hexagonal potassium sodium telluride (K₅NaTe₃) [P6̄2m, hexagonal]; PBE; volume: 45.1 Å³ per atom
tetragonal lead titanium oxide [P4mm, tetragonal]; r2SCAN; volume: 13.1 Å³ per atom; vs experiment: volume = 12.67 Å³/atom (158 K, diffraction)
rhombohedral Zn₂SeTe [R3m, rhombohedral], -1% strain applied along the [0001] axis; PBEsol (remark: without LO-TO splitting); highest zone-center phonon: 216 cm⁻¹
monoclinic tungsten molybdenum carbide (W₄MoC₅) [Cm, monoclinic], -3% strain applied along the [010] axis; LDA; density of states within about 0.2 eV of the Fermi level: 0.161 states/eV per atom
cubic ferrous selenide (FeSe) [Fm3̄m, cubic]; LDA (remark: not the ground state); magnetic moment: 1.52 μB per atom
orthorhombic Fe-Co compound FeCo₃ [Pmmm, orthorhombic], +1% strain applied along the [010] axis; EAM (force field); volume: 11.2 Å³ per atom
W4Se3Te5 [Pm]; r2SCAN+D3(BJ); density of states within about 0.4 eV of the Fermi level: 0.215 states/eV per atom
wurtzite gallium(III) nitride, -2.4% strain applied along the [11̄00] axis; GFN1-xTB (tight binding) (remark: without LO-TO splitting); highest zone-center phonon: 464 cm⁻¹; vs experiment: unstrained GaN (P63mc): highest zone-centre phonon = 692 cm⁻¹ (300 K, inelastic x-ray scattering)
W3ZrSe8 [Pmm2], -1% uniaxial strain along [001]; PBE+D3(BJ); volume: 20.6 Å³ per atom
Fe3Co3Pb2C2 [P-4m2]; LDA (remark: doubtful: it includes the strain energy of another functional's geometry); formation energy: 0.12 eV per atom
α-lithium gallium oxide [R3̄m, rhombohedral], uniaxially strained by -1.5% along [0001], zero transverse strain; PW91; energy relative to the unstrained cell: 1.388 meV/atom; uniaxial stress, positive in tension: -3.194 GPa
1T-NbTe2 [P-3m1]; PBE+D3(BJ); volume: 25.1 Å³ per atom; vs experiment: NbTe2 (C2/m): volume = 26.20 Å³/atom (diffraction)
CuPt-ordered InGaSb₂; LDA; volume: 30.8 Å³ per atom
TiZrS4 [P-3m1], +2.4% biaxial strain in the (0001) plane; LDA; volume: 19.8 Å³ per atom
cubic Au-Li compound AuLi [Pm3̄m, cubic], in the AuMg lattice; MS2; density of states within about 0.2 eV of the Fermi level: 0.228 states/eV per atom; mean Fermi velocity: 11.28 10⁵ m/s
1T-tin(IV) selenide, -1.5% equibiaxial strain in (0001), other strain components zero; PBE+D3(BJ); lowest optical phonon at the zone centre (negative if imaginary): 125.3 cm⁻¹
rhombohedral Hf-Ti compound HfTi [R3̄m, rhombohedral]; PET-OMAD-S (machine-learned potential); energy relative to the C2 structure: 75.99 meV/atom
tetragonal Cs₂SnGeBr₆ [P4/m, tetragonal], (100) plane strained biaxially by +2.4%; PBE; hole mass (harmonic mean over directions): 0.056 m_e
rhombohedral PbSnPAs [R3m, rhombohedral]; MACE-MPA-0+D3(BJ) (machine-learned potential); formation energy: 0.10 eV per atom
hexagonal tin phosphide (Sn₃P₄) [P6₃/m, hexagonal]; PET-OMAD-S (machine-learned potential); bulk modulus: 38 GPa
monoclinic tantalum niobium oxide (TaNbO₅) [C2/m, monoclinic]; r2SCAN (remark: doubtful); hole mass (harmonic mean over directions): 2.071 m_e
In6Ga6TeS2Se9 [P31m], +2.4% biaxial strain in the (0001) plane; PBE+D3(BJ); energy relative to the unstrained cell: 7.915 meV/atom; mean in-plane stress, positive in tension: 1.965 GPa
hexagonal Co-Cu-In-Al compound Co₂Cu₂InAl [P6̄m2, hexagonal]; PBEsol; magnetic moment: 0.32 μB per atom
rhombohedral Cu₃TeS₃Cl [R3m, rhombohedral], -2.4% equibiaxial strain in (101̄0), other strain components zero; PBE; lowest optical phonon at the zone centre (negative if imaginary): 47.50 cm⁻¹